Computed values

Calculations on In3P2As (Cm) (-2% biaxial strain in the (001) plane) with PBEsol yield an E(ε) − E(0) of 8.284 meV atom⁻¹ and a mean in-plane stress (negative in compression) of -2.534 GPa.
With rSCAN, we obtain for MoW5N6 (Imm2) (+4.5% biaxial strain in the (001) plane) a DOS near EF (about ±0.4 eV) of 0.395 states/eV per atom.
Calculations on ordered In0.5Al0.5Bi (R3m) (+0.8% biaxial strain in the (0001) plane) with PBEsol yield an E(ε) − E(0) of 0.936 meV atom⁻¹ and a mean in-plane stress (negative in compression) of 0.611 GPa.
Experimentally, Si0.5Ge0.5 (diamond-type random alloy, Fd-3m) has a highest zone-centre phonon of 490 cm⁻¹ (film, 300 K, Raman scattering). With GFN1-xTB (tight binding), we obtain for ordered Si0.5Ge0.5 (P3m1) (+1.2% biaxial strain in the (0001) plane) (remark: without LO-TO splitting) a highest-frequency Γ mode without LO–TO splitting of 414 cm-1.
Measurements on AlAs (sphalerite, F-43m) find a Debye temperature of 417 K. Calculations on WZ aluminium arsenide with LDA yield a speed of sound (shear waves, polycrystal) of 3.311 km s⁻¹ and a θD from the mean sound velocity of 389.4 K.
Calculations on RuSb4 (P21/c) with PET-MAD-S 1.6 (machine-learned potential) yield a GH of 46.00 GPa, a VRH Young's modulus of 117.2 GPa, a Poisson's ratio (Voigt–Reuss–Hill average) of 0.274, an aggregate compressional wave velocity VP of 4.373 km s⁻¹, a speed of sound (shear waves, polycrystal) of 2.439 km s⁻¹ and a θD from the mean sound velocity of 275.6 K.
Calculations on AlNbTiC (P-6m2) with PET-MAD-S 1.6 (machine-learned potential) yield an energy relative to the P-3m1 ordering with 0% unlike pairs of -28.28 meV atom⁻¹.
With PET-OMAD-S (machine-learned potential), we obtain for AuTe2I (Pmma) (+3% shear strain between [010] and [100]) an E(ε) − E(0) of 0.766 meV atom⁻¹ and a tangential stress of 0.242 GPa.